| Compound | Symmetry | Theory | Result | experimental value |
|---|---|---|---|---|
| GaLaPd | Pnma | r2SCAN meta-GGA | net magnetization 0.00 μB/atom | - |
| chalcopyrite-type LiN2P | - | r2SCAN meta-GGA | V/N 9.3 A^3/atom | volume = 9.31 Å³/atom (diffraction) |